alpha-BeSO4 by PBEsol → lattice parameter a 4.528 angstrom, cell length c 6.931 angstrom, mass density 2.456 g/cm3, ⟨dNN⟩ 1.505 angstrom, shortest O–neighbor distance in the first coordination shell 1.481 angstrom, longest O bond length in the first coordination shell 1.623 angstrom [lab value: a = 4.493, c = 6.894 Å (tetragonal), density 2.443 g/cm³ (tetragonal, 298 K)]
half-Heusler ScNiSb (F-43m) by PBEsol → lattice parameter a 6.036 angstrom, mass density 6.809 g/cm3, ⟨dNN⟩ 2.614 angstrom [lab value: a = 6.076 Å (half-Heusler, MgAgAs type, 300 K, powder X-ray diffraction)]
2H-AlN, +2% (0001) biaxial strain by PBEsol → lattice parameter a 3.177 angstrom, cell length c 4.925 angstrom, mass density 3.162 g/cm3, ⟨dNN⟩ 1.910 angstrom, shortest Al–neighbor distance in the first coordination shell 1.910 angstrom, longest Al bond length in the first coordination shell 1.916 angstrom [lab value: unstrained AlN (wurtzite, P63mc): a = 3.11, c = 4.98 Å (298 K, ultrafine powder, X-ray diffraction), density 3.25 g/cm³ (300 K)]
B6P (R-3m) by PBEsol → lattice parameter a 5.970 angstrom, cell length c 11.78 angstrom, mass density 2.626 g/cm3, ⟨dNN⟩ 1.761 angstrom, shortest B–neighbor distance in the first coordination shell 1.732 angstrom, longest B bond length in the first coordination shell 1.909 angstrom [lab value: a = 5.99, c = 11.84 Å (rhombohedral), density 2.599 g/cm³ (boron carbide type, 300 K, pycnometric)]
MoSi2-type Ti2Pd, +1.5% (001) biaxial strain by PBEsol → lattice parameter a 3.134 angstrom, cell length c 9.613 angstrom, mass density 7.112 g/cm3, ⟨dNN⟩ 2.720 angstrom, shortest Pd–neighbor distance in the first coordination shell 2.720 angstrom, longest Pd bond length in the first coordination shell 2.720 angstrom [lab value: unstrained Ti2Pd (C11b, I4/mmm): a = 3.09, c = 10.084 Å]
wurtzite ZnS by PBEsol → lattice parameter a 3.783 angstrom, cell length c 6.211 angstrom, mass density 4.203 g/cm3, ⟨dNN⟩ 2.320 angstrom [lab value: a = 3.811, c = 6.234 Å (wurtzite, 300 K), density 4.09 g/cm³ (wurtzite 2H, X-ray density)]
bcc Rb by PBEsol → lattice parameter a 5.566 angstrom, mass density 1.646 g/cm3, ⟨dNN⟩ 4.820 angstrom, minimum Rb–neighbor distance d_min 4.820 angstrom [lab value: a = 5.63 Å (bcc), density 1.533 g/cm³ (293 K, X-ray)]
alpha-KHF2 (I4/mcm) by r2SCAN → lattice parameter a 5.608 angstrom, cell length c 6.705 angstrom, mass density 2.460 g/cm3, ⟨dNN⟩ 1.538 angstrom, mean K–neighbor distance (8 nearest neighbors) 2.729 angstrom [lab value: a = 5.67, c = 6.81 Å (diffraction), density 2.37 g/cm³ (α, relative density)]
2H-AgGaO2 by PBEsol → lattice parameter a 2.988 angstrom, cell length c 12.34 angstrom, mass density 7.293 g/cm3, ⟨dNN⟩ 2.018 angstrom
C (R-3m), -4.5% biaxial strain in the (0001) plane by rev-vdW-DF2 → lattice parameter a 2.354 angstrom, cell length c 19.99 angstrom, mass density 2.495 g/cm3, ⟨dNN⟩ 1.359 angstrom, shortest C–neighbor distance in the first coordination shell 1.359 angstrom, longest C bond length in the first coordination shell 1.359 angstrom [lab value: unstrained C (phase not stated): density 3.5 g/cm³ (293 K, higher of two allotrope values)]
rock salt NbC, under 2 GPa pressure by PBEsol → lattice parameter a 4.439 angstrom, mass density 7.967 g/cm3, ⟨dNN⟩ 2.220 angstrom, shortest C–neighbor distance in the first coordination shell 2.220 angstrom, longest C bond length in the first coordination shell 2.220 angstrom, ΔV/V -0.615 % [lab value: NbC (cubic, Fm-3m) at ambient pressure: a = 4.471 Å; NbC (face-centred cubic, Fm-3m) at ambient pressure: density 7.82 g/cm³]
Li3As (P6_3/mmc) by PBEsol → lattice parameter a 4.357 angstrom, cell length c 7.778 angstrom, mass density 2.487 g/cm3, ⟨dNN⟩ 2.544 angstrom, shortest Li–neighbor distance in the first coordination shell 2.516 angstrom, longest Li bond length in the first coordination shell 2.839 angstrom [lab value: a = 4.377, c = 7.801 Å (Na3As type), density 2.42 g/cm³ (hexagonal, calculated from crystal structure)]
K (Im-3m) by PBEsol (remark: doubtful) → lattice parameter a 5.211 angstrom, ⟨dNN⟩ 4.512 angstrom, mean K–neighbor distance (8 nearest neighbors) 4.512 angstrom [lab value: a = 5.344 Å]
HfMoN2 (P-6m2) by PBEsol → lattice parameter a 2.975 angstrom, cell length c 5.514 angstrom, mass density 11.88 g/cm3, ⟨dNN⟩ 2.179 angstrom
TaB (Cmcm) by PBEsol → lattice parameter a 3.264 angstrom, lattice constant b 8.650 angstrom, cell length c 3.145 angstrom, mass density 14.34 g/cm3, ⟨dNN⟩ 2.134 angstrom [lab value: a = 3.28, b = 8.67, c = 3.15 Å (polycrystal, X-ray diffraction, on the paper's own axes), density 14.29 g/cm³ (orthorhombic, theoretical density)]
BaMg2Si2 (I4/mmm) by PBEsol → lattice parameter a 4.606 angstrom, cell length c 10.95 angstrom, mass density 3.463 g/cm3, ⟨dNN⟩ 2.774 angstrom [lab value: a = 4.65, c = 11.09 Å (ThCr2Si2 type)]